DFT results

MgAc2O4 [I4/mmm, No. 139] was studied in r2SCAN meta-GGA, where its theoretical E_gap equals 2.64 eV. Ca2Mn2SnGe [P4mm] was studied in r2SCAN+rVV10, where its ρ_calc equals 4.60 g/cc, its energy relative to the most stable decomposition products equals 16 meV atom⁻¹ and its crystal binding energy relative to isolated atoms equals 3.72 eV atom⁻¹. As measured, CrPb2O5 (C2/m) has a formation enthalpy of -1172 kJ/mol, or -1.518 eV/atom (298.15 K, acid solution calorimetry). Within r2SCAN meta-GGA, CrPb2O5 [C2/m, No. 12] is found to have a formation energy per atom of -1.67 eV atom⁻¹. Pb4GeTe5 [R-3m] was studied in r2SCAN+rVV10, where its net spin moment equals 0.00 μB/atom.